Calculations on rhombohedral SrBaF2Cl2 (space group #166) with PET-MAD-S 1.6 (machine-learned potential) yield an elastic constant C44 of 11.69 GPa.

With PET-MAD-S 1.6 (machine-learned potential), we obtain for rhombohedral ordered Sr0.5Ba0.5O (space group #166) (at 4 GPa) an elastic constant C44 of 60.48 GPa.

Calculations on trigonal ordered ZrS1.8Se0.2 (space group #156) with MACE-MPA-0+D3(BJ) (machine-learned potential) yield an elastic constant C44 of 6.71 GPa and a Poisson's ratio (Hill average) of 0.279.

Calculations on tetragonal ordered Hf0.4Zr0.6O2 (space group #139) with MACE-MPA-0 (machine-learned potential) yield an elastic constant C44 of 44.12 GPa, a Poisson's ratio (Hill average) of 0.331, a longitudinal speed of sound in a polycrystal of 6.768 km/s, a transverse speed of sound in a polycrystal of 3.401 km/s and an elastic Debye temperature of 507.3 K.

Calculations on tetragonal Ga3NAs2 (space group #119) with DFT (PBE) (remark: doubtful) yield an elastic constant C44 of 55.51 GPa, a Poisson's ratio (Hill average) of 0.259, a Vickers hardness (empirical estimate) of 6.924 GPa, a longitudinal speed of sound in a polycrystal of 5.113 km/s, a transverse speed of sound in a polycrystal of 2.918 km/s and an elastic Debye temperature of 360.7 K.

With PET-OMat-S (machine-learned potential), we obtain for In3ScAl2N6 (space group P31m) an elastic constant C44 of 64.81 GPa, a Poisson's ratio (Hill average) of 0.291, a longitudinal speed of sound in a polycrystal of 6.675 km/s, a transverse speed of sound in a polycrystal of 3.623 km/s and an elastic Debye temperature of 501.1 K.

With SevenNet-0 (machine-learned potential), we obtain for TaWMoN3 (space group R3) an elastic constant C44 of 63.28 GPa, a Poisson's ratio (Hill average) of 0.366, a longitudinal speed of sound in a polycrystal of 5.824 km/s, a transverse speed of sound in a polycrystal of 2.681 km/s and an elastic Debye temperature of 408.4 K.

With DFT (PBE), we obtain for tetragonal Al2PtRh (space group #123) an elastic constant C44 of 90.02 GPa.

Calculations on rhombohedral Cu2SeP (space group #166) with MACE-MPA-0 (machine-learned potential) yield an elastic constant C44 of 24.08 GPa, a Poisson's ratio (Hill average) of 0.413, a longitudinal speed of sound in a polycrystal of 4.231 km/s, a transverse speed of sound in a polycrystal of 1.632 km/s and an elastic Debye temperature of 219.3 K.

Calculations on trigonal Mo2Nb3HfC3 (space group #156) with PET-OMat-S (machine-learned potential) yield an elastic constant C44 of 64.30 GPa, a Poisson's ratio (Hill average) of 0.314, a longitudinal speed of sound in a polycrystal of 6.027 km/s, a transverse speed of sound in a polycrystal of 3.138 km/s and an elastic Debye temperature of 433.9 K.

Calculations on rhombohedral GaMg4Sb (space group #166) with PET-OMAD-S (machine-learned potential) yield an elastic constant C44 of 28.39 GPa, a Poisson's ratio (Hill average) of 0.238, a longitudinal speed of sound in a polycrystal of 4.921 km/s, a transverse speed of sound in a polycrystal of 2.885 km/s and an elastic Debye temperature of 330.6 K.

Calculations on Pd with rev-vdW-DF2 yield an elastic constant C44 of 72.78 GPa, a Poisson's ratio (Hill average) of 0.376, a longitudinal speed of sound in a polycrystal of 4.613 km/s, a transverse speed of sound in a polycrystal of 2.057 km/s and an elastic Debye temperature of 279.3 K. When it is measured, the C44 is 71.37 GPa (single crystal, 293 K, ultrasonic), the Poisson's ratio is 0.385 (fcc), the longitudinal speed of sound is 4.68 km/s (polycrystal), the transverse speed of sound is 1900 m/s (fcc) and the Debye temperature is 275 K (fcc, 298 K, calorimetric).

Calculations on fluorite-type PtAl2 (space group Fm-3m) with DFT (PBE) yield an elastic constant C44 of 44.86 GPa.

With SevenNet-0 (machine-learned potential), we obtain for tetragonal SnTiPb2O6 (space group #123) an elastic constant C44 of 82.26 GPa.

Calculations on YAlO3 (space group R-3c) with r2SCAN meta-GGA (remark: doubtful: the cell is unstable against strain in DFT) yield an elastic constant C44 of 127.4 GPa, a Poisson's ratio (Hill average) of 0.249, a longitudinal speed of sound in a polycrystal of 8.422 km/s, a transverse speed of sound in a polycrystal of 4.867 km/s and an elastic Debye temperature of 744.4 K. When YAlO3 (Pnma) is measured, the longitudinal speed of sound is 8.127 km/s (isotropic value from measured K). When YAlO3 (perovskite structure, Pnma) is measured, the transverse speed of sound is 4.57 km/s (polycrystal).

With MACE-MPA-0 (machine-learned potential), we obtain for tetragonal TiSi3C4 (space group #115) an elastic constant C44 of 119.2 GPa, a Poisson's ratio (Hill average) of 0.286, a longitudinal speed of sound in a polycrystal of 9.514 km/s, a transverse speed of sound in a polycrystal of 5.209 km/s and an elastic Debye temperature of 772.4 K.